Au₃Tl₂Te₂ (space group I2₁3) was studied in r2SCAN, where its phonon-limited resistivity at 300 K along the best direction in r2SCAN equals 66.44 μΩ cm, its ratio of the highest to the lowest resistivity by direction in r2SCAN equals 1.00, its phonon-limited resistivity at 77 K by Ziman's formula in r2SCAN equals 16.09 μΩ cm, its rise of the phonon-limited resistivity with temperature at 300 K in r2SCAN equals 0.336 % per K, its Drude lifetime of the electrons at 300 K in r2SCAN equals 7.5 fs and its plasma energy in r2SCAN equals 3.13 eV.

ReNi₇ (space group Fm-3m) was studied in r2SCAN, where its net moment equals 0.5 μB/atom.

Sb2Br9 (space group P-3m1) was studied in r2SCAN+rVV10, where its energy of formation equals -0.4 eV/atom.

B (space group Pnnm) was studied in AMSET (on r2SCAN's bands), where its mobility of electrons in the photodiode equals 491.1 cm²/(V s) and its mobility of holes in the photodiode equals 332.0 cm²/(V s).

Within r2SCAN, the (100) face of SrIr₂GaSi (space group P4/nmm) is found to have a surface energy of 1.4 J/m2.

Li₄ThPt₂ (space group P4₂/mnm) was studied in r2SCAN, where its volume equals 18 Å³/atom.

AgSbTeO₆ (space group P-31c) was studied in AMSET without the carriers' screening of phonons (r2SCAN's bands fitted to HSE06's, with spin-orbit coupling), where its mobility of electrons at 600 K by AMSET equals 18 cm²/(V s), its peak power factor with electrons at 600 K by AMSET equals 2.2 μW/(cm K²), its Seebeck coefficient with 10¹⁹ electrons per cm³ at 600 K by AMSET equals -248 μV/K, its peak figure of merit with electrons at 600 K for an assumed lattice equals 0.11, its mobility of electrons at 600 K by AMSET along the second-best axis equals 21 cm²/(V s) and its rate at which polar phonons scatter electrons in the pure crystal at 600 K equals 258.2 per ps.

Li₅AlO₄ (space group Pmmn) was studied in Boltzmann equation in r2SCAN, where its share of the lattice thermal conductivity that is tunnelling between modes at 300 K by the Boltzmann equation in r2SCAN equals 8.00 %, its ratio of the best direction's lattice thermal conductivity to the worst's at 300 K by the Boltzmann equation in r2SCAN equals 1.35, its lattice thermal conductivity in its worst direction at 300 K by the Boltzmann equation in r2SCAN equals 7.68 W/(m K), its mean width of the phonons, as a share of their frequency, at 300 K by the Boltzmann equation in r2SCAN equals 2.30 % and its mean lattice thermal conductivity in r2SCAN at 300 K equals 9.04 W/(m K).

Ba₅Ir₆O₁₈ (space group Im-3) was studied in r2SCAN, where its bulk modulus equals 119 GPa.

CsErZnTe₃ (space group Cmcm) was studied in HSEsol (remark: 4f moments left out), where its net moment equals 0.0 μB/atom.

Within r2SCAN, Ho₃CoO₆ (space group R-3) is found to have an energy of formation of -3.2 eV/atom.

Within HSE06+D3, HgCd2Te3 (space group Imm2) is found to have a theoretical least direct gap of 1.12 eV, a density of 6.69 g/cm³ and an energy above competing phases of 5 meV/atom.

Within Boltzmann equation in r2SCAN+rVV10, with Cs's mass set to 300, Cs2MnTe2 (space group Ibam) (temperature: 300, mass of: Cs, mass: 300.0) (remark: without scattering by spins) is found to have a mean lattice thermal conductivity at 300 K by the Boltzmann equation in r2SCAN, with one element's mass changed of 0.56 W/(m K), a lattice thermal conductivity in its best direction at 300 K by the Boltzmann equation in r2SCAN, with one element's mass changed of 0.96 W/(m K), a lattice thermal conductivity in its worst direction at 300 K by the Boltzmann equation in r2SCAN, with one element's mass changed of 0.28 W/(m K), a ratio of the best direction's lattice thermal conductivity to the worst's at 300 K by the Boltzmann equation in r2SCAN, with one element's mass changed of 3.38, a mean lattice thermal conductivity with one isotope of each element at 300 K by the Boltzmann equation in r2SCAN, with one element's mass changed of 0.57 W/(m K) and a lattice thermal conductivity along a at 300 K by the Boltzmann equation in r2SCAN, with one element's mass changed of 0.46 W/(m K).

ZrGa₂ (space group Cmmm) was studied in r2SCAN, where its energy of formation equals -0.6 eV/atom.

Within PBEsol, LaPtAg (space group Cmcm) is found to have a bulk modulus of 88 GPa.

In the lab, Sr2CoTeO6 (P21/c) shows an ordered moment of 2.25 μB (for Co, 4 K, neutron powder diffraction). Sr₂CoTeO₆ (space group P2₁/c) was studied in r2SCAN+U, where its largest atomic moment equals 2.61 μB, its magnetisation equals 0.00 T and its lead of parallel spins over the best other order equals -13 meV per magnetic atom.